First-principles data

rhombohedral Ga3Pt3Mg (0001) surface (space group R-3, No. 148) / r2SCAN / surface energy σ: 1.1 J m-2
Y6WO12 (space group R-3) / r2SCAN / G: 73 GPa / Young modulus: 190 GPa
orthorhombic AlAg4Ca (space group Cmmm, No. 65) / r2SCAN / r2SCAN resistivity of a square wire of width 8 nm at 300 K, including any spin-orbit correction: 16.3 μΩ·cm / Drude relaxation time at 300 K: 11.2 fs / phonon-limited resistivity at 77 K from the Ziman formula (r2SCAN, including any spin-orbit correction): 1.87 μΩ·cm / unscreened plasma frequency ω_p from the r²SCAN functional: 6.67 eV / relative increase in electron-phonon resistivity with temperature at 300 K in r²SCAN (spin-orbit correction included, if any): 0.352 % per K / ratio of worst-direction to best-direction resistivity in r2SCAN, after any SOC correction: 2.04
orthorhombic CoNbSi (space group Pnma, No. 62) / PBEsol / resistivity of a square wire of width 8 nm at 300 K: 84.5 μΩ·cm
orthorhombic perovskite samarium scandium oxide / r2SCAN / G: 89 GPa / Young modulus: 230 GPa
rhombohedral Hf5N4 (space group R-3m, No. 166) / r2SCAN / crystal density: 13.64 g cm⁻³ / E_hull (compound itself excluded from the hull): 64 meV atom⁻¹ / cohesive energy: 7.41 eV per atom / density of states at the Fermi energy: 0.46 per eV per atom
tetragonal Si2BP (110) surface (space group I-42d, No. 122) / r2SCAN / surface energy σ: 1.9 J m-2
hexagonal InPd2La (10-16) surface (space group P6_3/mmc, No. 194) / r2SCAN / surface energy σ: 1.1 J m-2
orthorhombic Hg2MgTe3 (space group Imm2, No. 44) / r²SCANh / theoretical band gap: 1.1 eV
L12 Cu3Pd / r2SCAN / K_0: 169 GPa
orthorhombic Y2Sr2O5 (space group Cmce, No. 64) / HSE06 / magnetization M: 0.0 μB per atom
walstromite (Ca2BaSi3O9) / HSE06 / theoretical direct gap E_g^dir: 6.58 eV
orthorhombic Ho3GeSe2 (space group Immm, No. 71) / r2SCAN / G: 54 GPa / Young modulus: 132 GPa
orthorhombic Ta2MgN4 (space group Cmcm, No. 63) / r2SCAN / mean atomic volume: 11 Å³ per atom
hexagonal Y3Ge3Si2 (space group P-62m, No. 189) / r2SCAN / G: 50 GPa / Young modulus: 125 GPa
orthorhombic Te2SeO7 (space group Pmn2_1, No. 31) / DD-r²SCANH with spin-orbit coupling / theoretical band gap: 5.5 eV
rhombohedral Be3ZnSe4 (space group R3m, No. 160) / r2SCAN / crystal density: 4.57 g cm⁻³ / E_hull (compound itself excluded from the hull): 33 meV atom⁻¹ / cohesive energy: 3.76 eV per atom
hexagonal NbNaS2 (space group P6_3/mmc, No. 194) / r2SCAN / mean atomic volume: 18 Å³ per atom; vs experimental value: volume 17.81 Å³/atom (diffraction)
paraelectric lead bismuth niobate / the Bethe-Salpeter equation (on r²SCAN's bands) / Bethe-Salpeter binding energy E_b of the first singlet exciton: 0.169 eV / singlet–triplet energy gap ΔE_ST: 1.9 meV / offset above S_1 of the lowest singlet exciton that is not optically dark: 169 meV
Sc5Pt4Ge6 (space group Immm) / r2SCAN / mean atomic volume: 18 Å³ per atom
InAlSb2 (space group I-42d), temperature: 900, bands: hse06, carriers: holes, doping: 19 / AMSET without the carriers' screening of phonons (r²SCAN's bands fitted to HSE06's, with spin-orbit coupling) / AMSET hole drift mobility at T = 900 K: 89 cm²/(V s) / AMSET hole mobility along the second-best axis at 900 K: 86 cm²/(V s) / fraction of hole scattering due to polar phonons in the pure crystal at 900 K: 82 % / polar optical phonon scattering rate of holes in the pure crystal at 900 K: 39.3 per ps / hole mobility at p = 10¹⁹ cm⁻³ and 900 K (AMSET): 69 cm²/(V s) / AMSET electrical conductivity at 900 K for a hole concentration of 10¹⁹ cm⁻³: 110 S/cm
orthorhombic CuYBaS3 (space group Cmcm, No. 63) / DD-RSH-CAM with spin-orbit coupling / theoretical band gap: 2.6 eV
murdochite-type MnNi6O8 (space group Fm-3m, No. 225) / r²SCAN+U / mean atomic volume: 10 Å³ per atom; vs experimental value: volume 9.60 Å³/atom (diffraction)
orthorhombic Nb3Cl7 (space group Cmce, No. 64) / r²SCAN+rVV10 / magnetization M: 0.0 μB per atom